DFT results

| compound | space group | case | method | bulk modulus [GPa] | observed |
|---|---|---|---|---|---|
| spinel cadmium stannate | - | - | DFT-PBE | 125 | - |
| Ta4V2C3N3 | #189 | - | SevenNet-l3i5 (machine-learned potential) | 268 | - |
| Hg2Cd2S3Se | P3m1 | - | PBE+D3 | 54 | - |
| LiPd | #187 | - | WC | 92 | - |
| Pt2PdNiSi4 | #6 | - | PET-OMat-S (machine-learned potential) | 161 | - |
| CdZnIn4O8 | #216 | - | DFT-PBEsol | 144 | - |
| ZnZrF6 | Fm-3m | - | DFT-PBE | 79 | - |
| fcc gold | - | - | DFT-PBEsol | 175 | bulk modulus 167 GPa (fcc, ultrasonic) |
| ordered GaTe0.5Se0.5 | #186 | - | rev-vdW-DF2 | 27 | - |
| NiSn | #221 | on the lattice of NiAl | SevenNet-l3i5 (machine-learned potential) | 441 | - |
| FeMn2CSn | P4/mmm | - | SevenNet-0 (machine-learned potential) | 193 | - |
| GaAlN2O8 | C2 | - | SevenNet-0 (machine-learned potential) | 37 | - |
| LuAgAs4O12 | P-1 | - | PET-MAD-S 1.6 (machine-learned potential) | 43 | - |
| HfVSi2 | Pmn21 | - | PET-OMat-S (machine-learned potential) | 161 | - |
| B2 W0.5Mo0.5 | #221 | - | DFT-PBEsol | 302 | - |
| PbNdV2O5 | #123 | - | PET-OMat-S (machine-learned potential) | 115 | - |
| NaTl-type LiCd | - | - | DFT-PBEsol | 43 | - |
| MgIr2O4 | #227 | - | DFT-PBE | 173 | - |
| ZrV2 | #227 | on the lattice of ZrFe2 | SevenNet-0 (machine-learned potential) | 223 | - |
| GeSc2Se2Te2 | #1 | - | PET-OMAD-S (machine-learned potential) | 48 | - |
| Pt | Fm-3m | - | DFT (r2SCAN) | 264 | bulk modulus 278.3 GPa (300 K) |
| wurtzite cadmium telluride | - | - | Stillinger-Weber (force field) | 43 | CdTe (cubic ZnS type, F-43m): bulk modulus 42 GPa (mean cation polyhedral modulus, equals crystal's by symmetry) |
| InGaP2 | P-4m2 | on the lattice of InGaAs2 | MACE-MPA-0 (machine-learned potential) | 40 | - |
| ilmenite-type ZnSnO3 | R-3 | - | MACE-MPA-0 (machine-learned potential) | 151 | - |